Calculated properties

r²SCAN gives Zn3CdO4 (P-43m) a volume of 12.8 Å³/atom. PBEsol gives a neutral Ni vacancy (V_Ni) in Co3NiGeSi3 (R3, #146) (periodic cell with 32 atoms) a mean outward shift of the defect site's first shell of neighbours of -0.042 Å and a largest shift of a host atom of 0.114 Å. PBE predicts that N-site S (S_N) (next to 3 Ga and 3 Sc) in Sc3GaN4 (R-3m, #166) (doped with 6.25% sulfur) has a theoretical widest gap near the Fermi level of 0.493 eV and a theoretical gap between filled and empty levels of 0.000 eV. PBEsol gives PdSn4 (Ccce) a volume of 23.6 Å³/atom. When it is measured, the volume is 23.55 Å³/atom (diffraction). PET-MAD-S 1.6 (machine-learned potential) predicts that the (001) surface of Hf2ZrMoPb2 (Immm) (22.7 Å film) has a surface energy of 0.75 J/m2. PET-OMat-S (machine-learned potential) gives RuCoNiSi6 (Imm2) a bulk modulus of 163 GPa. PBEsol gives the HfTi2N3 (010) surface (C2/c, #15) (t_film = 9.2 Å) a surface energy of 2.94 J/m2. PBEsol gives GeSn2N4 (Pm, #6) a density of 5.854 g/cm³, a mean distance to the nearest neighbour of 1.939 Å, a lattice constant a of 8.456 Å, a lattice constant b of 3.305 Å, a lattice constant c of 8.483 Å and a β of the conventional cell of 118.8 °. PET-OMat-S (machine-learned potential) predicts that a neutral P vacancy (V_P) (site 1 of 4) in InGa3P4 (R3m, #160) (32-atom supercell, elemental reference states) has a defect formation energy of 3.06 eV. PBE+D3(BJ) gives a sheet of Janus PtSSe (P3m1) (3 layers) a work function of 5.63 eV. PBE predicts that Pb substituting for Nb in NbMoN2 (P63/mmc) (1 in 8) has a substitution energy of 5.43 eV. PBE gives the MnP-type PdSi (100) surface (Pnma, #62) (t_film = 11.1 Å) a work function of 4.81 eV. mBJ predicts that YSc5N6 (P2/m, #10) (remark: doubtful) has a mean electron mass of 0.31 m_e. LDA gives a neutral Rh-on-Cd antisite in RhCd2 (P4/mmm) (under -0.8% of biaxial strain in the (001) plane, 24-atom cell) a density of states within about 0.4 eV of the Fermi level of 0.512 states/eV per atom. HSE06@PBE gives monoclinic Ga2O3 a theoretical band gap of 3.67 eV. In experiments on it, the band gap is 4.6 eV (β). LDA gives a (100)-oriented slab of NbSiAs (thickness ≈ 10 Å, Ge substituted for the outermost As) a density of states within about 0.2 eV of the Fermi level of 0.554 states/eV per atom. PBEsol predicts that a neutral Nb-on-Mo antisite (Nb_Mo) (site 1 of 3) in NbMo3CN3 (P3m1, #156) (32-atom supercell, elemental reference states) has a defect formation energy of -1.58 eV. PBE+D3(BJ) predicts that Hg substituting for Lu in LuAl3O6 (R3) (1 in 4) has a net spin moment of the cell of 1 μB and a largest spin moment on one atom of 0.136 μB. PBEsol gives HfNiAl (P-62m, #189) a density of states within about 0.4 eV of the Fermi level of 0.478 states/eV per atom. PBEsol predicts that the VCo3 (100) surface (I4/mmm, #139) (t_film = 6.9 Å) (remark: doubtful) has a mean distance to the nearest neighbour of 2.396 Å, a distance between the film's outermost nuclei of 5.208 Å and a shortest distance between two atoms of 2.353 Å. vdW-DF-C09 gives the zinc-blende BP (110) surface (t_film = 16.1 Å) an ionization energy of 5.46 eV. PBEsol predicts that Si-site Ge (Ge_Si) (site 5 of 7) in MoCoNi3Si7 (R3m, #160) (on 1 of 21 sublattice sites) (remark: doubtful: it relaxed to a cell whose proportions differ from the given one's by over 8%) has a density of states within about 0.4 eV of the Fermi level of 0.436 states/eV per atom. rev-vdW-DF2 predicts that LaSnPb2 (P4/mmm) (remark: doubtful) has a density of states within about 0.4 eV of the Fermi level of 0.551 states/eV per atom. r2SCAN+rVV10 gives the Ti3Pb (0001) surface (P63/mmc, #194) (t_film = 9.5 Å) (remark: doubtful: it includes the strain energy of another functional's geometry) a surface energy of 1.72 J/m2.